Calculated properties

When SnCu4Mg3 (I4/mmm, tetragonal) is calculated with SOGGA, the lowest optical-branch frequency at the BZ center (negative for an imaginary mode) is 69.98 1/cm. When MgCd3SeTe3 (Cm) is calculated with r²SCAN, the calculated Eg (direct) is 1.266 eV. When Au2YMg (Amm2, orthorhombic) is calculated with HSE (remark: without LO-TO splitting), the highest phonon wavenumber at q = 0 (without LO–TO splitting) is 191 1/cm. When Cd2Au2ScY (P4/mmm, tetragonal) (+1.5% (110) biaxial strain) is calculated with vdW-DF3-opt1, the electronic density of states near the Fermi level (within about 0.2 eV) is 0.500 states/eV per atom. We ran r²SCAN on Ga2Cd (I4/mmm, tetragonal) (remark: doubtful: the k-mesh, or the interpolation on it, may be too coarse) and found that its a-axis length is 3.083 Å and its lattice parameter c is 12.21 Å. When TaNbPd4 (Cmmm) (-2% biaxial strain in the (001) plane) is calculated with GGA-PBEsol, the atomic volume is 15 A^3/atom. When RuSr2S4 (I4/mmm, tetragonal) is calculated with MACE-MPA-0 (machine-learned potential), the elastic stiffness constant C44 is 19.74 GPa, the Poisson's ratio from the Hill-averaged bulk and shear moduli is 0.391, the longitudinal wave speed cL in a polycrystal is 4.580 km s⁻¹, the isotropic aggregate VS is 1.938 km s⁻¹ and the Debye temperature from elastic constants is 227.2 K. When V2GaC (P63/mmc) (+1% biaxial strain in the (0001) plane) is calculated with r²SCAN, the (0001) out-of-plane strain is -0.779 %. When ilmenite-type SnCaO3 (-4.5% (0001) biaxial strain) is calculated with rigid-ion Morse (force field), the atomic volume is 13 A^3/atom. Measurements on unstrained SnCaO3 (R-3) find a volume of 13.29 Å³/atom (diffraction). We ran GGA-PBEsol on Zn2Au4ScMg (R-3m, rhombohedral) (R-3m ordering, 50% unlike pairs) and found that its ΔEf is -0.5 eV per atom. We ran GGA-PBEsol on AlCo3Mn2 (Cmmm, orthorhombic) (ε_[001] = +1%, uniaxial) and found that its net magnetization is 1.3 Bohr magnetons per atom. We ran HSE on ZnMg4SeTe4 (Cm, monoclinic) (+2.25% (001) biaxial strain) and found that its calculated E_gap is 2.8 eV. We ran r²SCAN on GaZn2Sc (Cmcm, orthorhombic) (in the YZn2Ga lattice) and found that its electronic density of states near the Fermi level (within about 0.2 eV) is 0.340 states/eV per atom. When WAs (P4/nmm, tetragonal) (in the WSi lattice) is calculated with r2SCAN-L, the electronic density of states near the Fermi level (within about 0.2 eV) is 0.414 states/eV per atom and the average Fermi velocity is 6.852 10⁵ m/s. We ran optB88-vdW on SrNa4Te2F2 (P4/mmm, tetragonal) and found that its direction-averaged hole mass mh (harmonic mean) is 1.014 m_e. When Mn2RuGaN (P4/mmm) is calculated with r²SCAN, the electronic density of states near the Fermi level (within about 0.2 eV) is 0.742 states/eV per atom, the spin polarization P close to the Fermi level is -21.47 % and the largest local magnetic moment (spin contribution) is 3.360 μB. When W5Ti4 (I4/mmm, tetragonal) (ε_[100] = +3.6%, uniaxial) is calculated with r²SCAN, the atomic volume is 16 A^3/atom. We ran r²SCAN on URhSn (P-62m) and found that its net magnetization is 0.8 Bohr magnetons per atom. When TaF5 (P4/n, tetragonal) (in the VF5 lattice) is calculated with r2SCAN+D3(BJ), the mean NN distance is 1.875 Å and the average of the 5 shortest interatomic distances from the Ta site is 1.875 Å. We ran SevenNet-0 (machine-learned potential) on SnCdLi2 (Fm-3m, cubic) and found that its ΔEf is -0.3 eV per atom. We ran HSE on Zn3Sc2Si (Fmmm, orthorhombic) and found that its electronic density of states near the Fermi level (within about 0.4 eV) is 0.439 states/eV per atom. When Mg2SeS (P-4m2, tetragonal) (uniaxially strained by -3% along [100], zero transverse strain) is calculated with GGA-PBEsol (remark: doubtful), the direction-averaged hole mass mh (harmonic mean) is 0.570 m_e. We ran PET-MAD-S 1.6 (machine-learned potential) on NbInBr5 (Imma, orthorhombic) and found that its lowest optical-branch frequency at the BZ center (negative for an imaginary mode) is -28.66 1/cm. When PdTl2F3Br (Amm2, orthorhombic) (sheared by +2.25% between the [001] and [100] axes) is calculated with HSE, the calculated E_gap is 2.9 eV.